Calculated properties

compound & space group & system & method & remark & top zone-centre optical mode [cm^-1] & expt. \\
\hline
Sr3Ir & P6322 & - & PBEsol & without LO-TO splitting & 154 & - \\
Na5NpO6 & C2/m & +2.25% biaxial strain in the (100) plane, other dimensions held & r2SCAN & without LO-TO splitting & 675 & - \\
Li3SbSSe3 & R3m, no. 160 & - & SevenNet-0 (machine-learned potential) & without LO-TO splitting & 369 & - \\
MgTiO3 (magnesium titanate) & P4mm, no. 99 & - & PBEsol & without LO-TO splitting & 808 & MgTiO3 (R-3): highest zone-centre phonon 714 cm⁻¹ (powder, 293 K, Raman spectroscopy) \\
SnGeSi4 & P-3m1 & - & SevenNet-l3i5 (machine-learned potential) & without LO-TO splitting & 429 & - \\
Li2CsAsI6 & R-3 & - & r2SCAN & without LO-TO splitting & 247 & - \\
MoSiC2 & P-4m2, no. 115 & - & SevenNet-0 (machine-learned potential) & without LO-TO splitting & 685 & - \\
TiFeNiGa & F-43m & - & PET-OMat-S (machine-learned potential) & not the ground state; without LO-TO splitting & 261 & - \\
CS2 (carbon disulfide) & Cmce, no. 64 & at p = 2 GPa & r2SCAN+D3(BJ) & without LO-TO splitting & 1577 & CS2 (Cmce) at ambient pressure: highest zone-centre phonon 1530 cm⁻¹ (ATR infrared) \\
MgNiPtIn & P4/mmm & - & SevenNet-0 (machine-learned potential) & without LO-TO splitting & 255 & - \\
Ru2Mo3V4 & P-3m1, no. 164 & - & SOGGA & without LO-TO splitting & 281 & - \\
Si3NbO8 & Cmmm, no. 65 & - & MACE-MPA-0 (machine-learned potential) & without LO-TO splitting & 873 & - \\